crystal  space group  case  experiment  functional  remark  result
MgTlO6Br  P-31m, #162  -  -  r2SCAN  -  volume 12.7 Å³ per atom
Hf5Zn3  P4/mmm, #123  -  -  LDA  -  density of states within about 0.2 eV of the Fermi level 0.697 states/eV per atom
ZnAl2SnO6  R3, #146  ordered, space group R3, 46% unlike pairs  -  HSE06  -  energy relative to the R3 order with 100% unlike pairs -24.48 meV/atom
BeZn2Te3  Cmc21  -  -  LDA  -  formation energy -0.38 eV per atom
PbSnHgSe3  P21/m  -  -  SOGGA  -  formation energy -0.31 eV per atom
In3AlP2Sb2  P3m1  +1% biaxial strain in the (10-10) plane  -  LDA  -  reflectance at 589 nm 42.47 %; refractive index at 589 nm 4.402; extinction coefficient at 589 nm 1.193; refractive index at 193 nm 0.849; extinction coefficient at 193 nm 2.233
BaRuO3  P6_3mc, #186  ε_biax = +3% in the (10-10) plane  -  PET-MAD-S 1.6 (machine-learned potential)  -  energy relative to the unstrained cell 17.68 meV/atom; mean in-plane stress, positive in tension 6.560 GPa
Ti5In4Ge  P4/mmm, #123  -  -  OFR2  doubtful: it includes the strain energy of another functional's geometry  formation energy -0.28 eV per atom
Ni2PtAl3  P3m1, #156  ε_biax = +0.5% in the (10-10) plane  -  PBEsol  -  volume 13.4 Å³ per atom
TaS2  R-3m, #166  +1.2% [11-20] uniaxial strain  -  r2SCAN+D3(BJ)  -  density of states within about 0.2 eV of the Fermi level 0.519 states/eV per atom; energy relative to the unstrained cell 1.317 meV/atom; uniaxial stress, positive in tension 1.798 GPa
MoPt  Pmma, #51  -  -  LDA+SOC  -  density of states within about 0.2 eV of the Fermi level 0.780 states/eV per atom; mean Fermi velocity 3.458 10⁵ m/s
ZrGeO4  P4/nbm, #125  ε_biax = +1% in the (001) plane  -  r2SCAN+D3(BJ)  doubtful  mean electron effective mass 1.78 electron masses
Mn2SnPb3  Fmm2, #42  -  -  PBEsol+DMFT  -  largest lasting moment of a d shell in the paramagnet 3.163 μB; largest instantaneous moment of a d shell 3.393 μB
Ba2CoZnO2S2  P3m1, #156  ε_biax = +1.2% in the (0001) plane  -  HSE06  -  largest spin moment on one atom 2.317 μB
WTiS2Se2  P-6m2, #187  ε_biax = +1.2% in the (0001) plane  -  rev-vdW-DF2  -  energy relative to the unstrained cell 3.557 meV/atom; mean in-plane stress, positive in tension 2.414 GPa
BaMoS3  Pm-3m, #221  -  -  HSE06  -  formation energy -1.11 eV per atom
Ti2NiZn5  I4/mmm, #139  ε_biax = -0.5% in the (110) plane  -  PBEsol  -  volume 13.6 Å³ per atom
CrPS3  C2/m, #12  -  -  LDA  -  net magnetic moment 0.55 μB per atom
argyrodite Li6PO5Cl  -  -  -  rSCAN  -  calculated band gap 6.29 eV
RuPt  Pm-3m, #221  lattice parameters set to RuAl values  -  optB88-vdW  -  density of states within about 0.2 eV of the Fermi level 1.257 states/eV per atom; mean Fermi velocity 4.435 10⁵ m/s; elastic constant C11 266.1 GPa; elastic constant C12 488.5 GPa; elastic constant C44 255.0 GPa
Mg3Hg3S2Te4  P3m1, #156  -  -  HSE06  doubtful: it includes the strain energy of another functional's geometry  formation energy -0.67 eV per atom
SrInVF6  P312, #149  -  -  HSE06  -  calculated band gap 3.49 eV
ZrSn2PtS8  P3m1, #156  +1% [1-100] uniaxial strain  -  HSE06  -  calculated band gap 1.36 eV
ZrMo2O8  C2/m, #12  -0.8% [001] uniaxial strain  -  vdW-DF-cx  -  hole mass (harmonic mean over directions) 2.224 m_e
K4NiO4  C2/m, #12  -  -  PBEsol  -  density of states within about 0.2 eV of the Fermi level 0.994 states/eV per atom; spin polarisation near the Fermi level -99.61 %; largest spin moment on one atom 0.830 μB
hcp Lu  -  -1.5% [11-20] uniaxial strain  unstrained Lu (P63/mmc): volume = 29.50 Å³/atom (diffraction)  vdW-DF2  -  volume 29.9 Å³ per atom
Pt6NiBi  P4/mmm, #123  -  -  r2SCAN  doubtful  volume 16.0 Å³ per atom
CaGdPTe  R3m, #160  -  -  PBEsol  without LO-TO splitting  highest zone-center phonon frequency 246 cm⁻¹
InGa6N4As3  R3m  +0.5% biaxial strain in the (0001) plane  -  MACE-MPA-0 (machine-learned potential)  -  volume 17.2 Å³ per atom
Fe6CoNi5  P2/m, #10  at 3 GPa  -  EAM (force field)  -  volume 11.1 Å³ per atom
FeMoSe4  P2/c, #13  -  -  AM05  -  density of states within about 0.4 eV of the Fermi level 0.575 states/eV per atom
Ti2NbVO8  P2/m, #10  ε_biax = +0.5% in the (001) plane  -  HSE06  -  calculated band gap 1.78 eV